At the PBEsol+U level, rutile cobalt difluoride shows a maximum site-projected spin moment of 2.745 μ_B. Measurements on it find an ordered moment of 2.57 μB (for Co, at a low temperature).